1. O1-NiO2, -1.6% uniaxial strain along [1-100]: r2SCAN+rVV10 volume 10 Å³/atom
2. tetragonal Sn4GeSe5 (I4, no. 79): r2SCAN volume 27 Å³/atom
3. rhombohedral MgZnPt3Si (magnesium zinc platinum silicide) (R3m, no. 160): PET-OMAD-S (machine-learned potential) volume 16 Å³/atom
4. SnPtO4 (Cmmm): rev-vdW-DF2 volume 12 Å³/atom
5. MgGeP2 (I-42d): PBEsol+D3 volume 22 Å³/atom
6. Pd, -1.5% biaxial strain in the (111) plane: LAK volume 16 Å³/atom; vs experiment: unstrained Pd (Fm-3m): volume = 14.75 Å³/atom (diffraction)
7. monoclinic Cd4ZnHgSe5Te (Cm, no. 8): Stillinger-Weber (force field) volume 28 Å³/atom
8. tetragonal Ni-Zn compound Ni8Zn (I4/mmm, no. 139): HSE06 volume 11 Å³/atom
9. trigonal NbW3S5Te3 (P3m1, no. 156): r2SCAN+D3(BJ) volume 21 Å³/atom
10. Ir2Mo2Si3Ge (P4mm): r2SCAN+rVV10 volume 14 Å³/atom
11. tetragonal Ta-Co-Ni compound TaCo2Ni (I-4m2, no. 119): r2SCAN volume 12 Å³/atom
12. tetragonal LaRhTl4Si2 (lanthanum rhodium thallium silicide) (P4/mmm, no. 123): LDA volume 22 Å³/atom
13. SrLa2TiO6 (R-3): SevenNet-l3i5 (machine-learned potential) volume 15 Å³/atom
14. tetragonal Pd10Au2SeS (I4/mmm, no. 139), -1% uniaxial strain along [001]: r2SCAN volume 16 Å³/atom
15. hexagonal Mg-Ir-Au-In compound Mg4IrAuIn2 (P-6m2, no. 187): PBEsol volume 20 Å³/atom
16. cinnabar (HgS) (P3_221, no. 154), -1.5% biaxial strain in the (11-20) plane: SevenNet-0+D3(BJ) (machine-learned potential) volume 24 Å³/atom; vs experiment: unstrained HgS (P3221): volume = 23.55 Å³/atom (diffraction)